Calculations on SrFe2O6 [P-31m] with r2SCAN yield a bulk elastic modulus of 115 GPa.
With MS0, we obtain for a Sc_Cu center (site 1 of 2) in kesterite Cu2ZnGeS4 (1-in-8 replacement) (remark: doubtful: the moment doesn't fit the electron count, so bands are partly filled on this k-mesh) a theoretical maximum gap around the Fermi energy of 0.604 eV and a theoretical energy gap between occupied and unoccupied states of 0.000 eV. Experimentally, undoped Cu2ZnGeS4 (I-4) has a band gap of 2.25 eV (single crystal, spectroscopic ellipsometry at room temperature).
With PBEsol, we obtain for the (311) surface of Cu2O [Pn-3m] (6.4 Å film) a theoretical direct band gap of 0.629 eV. As measured, bulk Cu2O (cuprite, Pn-3m) has a band gap of 2.0 eV.
With r2SCAN, we obtain for a slab model of the (11-20) surface of Ge3C (slab thickness ca. 7 Å, Miller indices {110} in the underlying cubic lattice, Sn substitution at the outermost Ge positions) a WF of 4.35 eV.
With PBEsol, we obtain for a Ti_Zr center in ZrAg2 [I4/mmm] (1-in-9 replacement) a substitution energy E_sub of 0.43 eV.
With PBEsol, we obtain for InGeGaTe3 [P3m1] a minimum optical phonon frequency ω_min at the Γ point (imaginary modes negative) of 68.89 cm^-1.
With HSE06, we obtain for a neutral V_Si center in YRhPtSi2 [I-4m2] (cell size N_atoms = 25) a density of electronic states g(E) within roughly 0.4 eV on either side of the Fermi level of 0.377 states/eV per atom.
With r²SCAN-L, we obtain for an Ag_In center in CdIn2O4 [I4_1/amd] (1-in-8 replacement) a total magnetization of the cell of 2 μ_B and a largest atomic spin magnetic moment of 0.662 μ_B.
Calculations on TaNb3C4 [Pm-3m] with PBEsol yield a bulk elastic modulus of 328 GPa.
Calculations on CuAl2-type Ta2Ni(100) surface (12.3 Å thick film) with PBEsol yield a density of electronic states g(E) within roughly 0.2 eV on either side of the Fermi level of 1.069 states/eV per atom.
With vdW-DF2, we obtain for TaMn2B4 [Immm] a magnetization M of 0.51 Bohr magnetons per atom.
Calculations on the (101) surface of La2PdO2 [I4/mmm] (11.3 Å film) with r²SCAN+D3(BJ)-ATM yield a conduction band minimum below the vacuum level of 1.93 eV.
With PBEsol, we obtain for Ni substituting for Rh in RhSi2 [C2/m] (1 in 12) (remark: doubtful) a density of electronic states g(E) within roughly 0.4 eV on either side of the Fermi level of 0.253 states/eV per atom.
Calculations on Be12Mo [I4/mmm] with PBEsol yield a density of electronic states g(E) within roughly 0.4 eV on either side of the Fermi level of 0.162 states/eV per atom.
With HSE06, we obtain for SrCa3Mg4 [P4/mmm] (remark: doubtful: it includes the strain energy of another functional's geometry) a formation energy of -0.06 eV atom⁻¹.
With PBEsol, we obtain for a Fe_Ti center in corundum-type Ti2O3 (1-in-16 replacement) a density of electronic states g(E) within roughly 0.4 eV on either side of the Fermi level of 0.529 states/eV per atom, a spin polarisation in the vicinity of the Fermi level of -7.59 %, a total magnetization of the cell of 3.237 μ_B and a largest atomic spin magnetic moment of 3.001 μ_B.
With HISS, we obtain for a slab model of the (101) surface of Pd2AgCu3 (slab thickness ca. 8 Å, Miller indices {310} in the underlying cubic lattice, Li substitution at the outermost Cu positions) a density of electronic states g(E) within roughly 0.2 eV on either side of the Fermi level of 0.208 states/eV per atom.
Calculations on a neutral Sc vacancy in MgScNi [P4/mmm] (24-atom cell) with HSE06 yield a density of electronic states g(E) within roughly 0.4 eV on either side of the Fermi level of 0.449 states/eV per atom.
Calculations on Au12Ge [Im-3] with HSE06 (remark: doubtful) yield a density of electronic states g(E) within roughly 0.4 eV on either side of the Fermi level of 0.306 states/eV per atom.
Calculations on a Zr_Hf center in HfTiNiSi2 [I-4m2] (1-in-5 replacement) with r²SCAN+rVV10 yield a substitution energy E_sub of -0.36 eV.
Calculations on a Pd_Cu center in La5CuBi3 [P6_3/mcm] (1-in-4 replacement) with BLYP (remark: doubtful: it includes the strain energy of another functional's geometry) yield a substitution energy E_sub of -1.50 eV.
Calculations on WSi2C3(100) surface [I-4m2] (6.2 Å thick film) with LDA yield a WF of 5.27 eV.
Calculations on W substituting for Cr (site 1 of 2) in AgBiCr2O8 [I-4] (1 in 8) with r2SCAN yield a cell parameter a of 5.103 Å, a lattice constant c of 11.62 Å, an average nearest-neighbor distance at the 4-coordinate dopant site of 1.785 Å and a volume change per atom of 1.321 %.
Calculations on a Nb_Pt center (site 3 of 3) in Pt3Al [P4/mbm] (1-in-24 replacement) with OFR2 (remark: doubtful: it includes the strain energy of another functional's geometry) yield a substitution energy E_sub of -0.81 eV.
Calculations on RhCo2Ni(11-20) surface [P3m1] (6.4 Å thick film) with r2SCAN (remark: doubtful: it includes the strain energy of another functional's geometry) yield a γ_surf of 2.33 J/m2.
With HISS, we obtain for LaH2Cl [R-3m] an electron band mass of 1.84 m_0.
With r2SCAN, we obtain for the (110) surface of FeGeO3 clinopyroxene [C2/c] (13.0 Å film) a magnetization M of 0.80 Bohr magnetons per atom.
With r2SCAN, we obtain for BPSe4 [I-4] an electron band mass of 1.09 m_0.
With r2SCAN, we obtain for a neutral Nb vacancy in Nb4NiGa [P4/mcc] (24-atom cell, from the pure elements) an E_f of 3.45 eV.
Calculations on the (101) surface of Sc2Sb [P4/nmm] (7.3 Å film) with LDA yield a theoretical bandgap of 0.00 eV.
Calculations on an I_S center (site 1 of 3) in TiS3 [P2_1/m] (dopant: I, 4.17%) with r²SCAN+D3(BJ) yield a cell parameter a of 4.972 Å, a lattice constant b of 3.405 Å, a lattice constant c of 8.965 Å, a mean dopant–nearest-neighbour distance of 2.571 Å and a volume change per atom of 2.278 %.
Calculations on a Na_Ba center in Ba2SrTeO6 [R-3] (1-in-8 replacement) with WC yield a total magnetization of the cell of 1 μ_B and a largest atomic spin magnetic moment of 0.049 μ_B.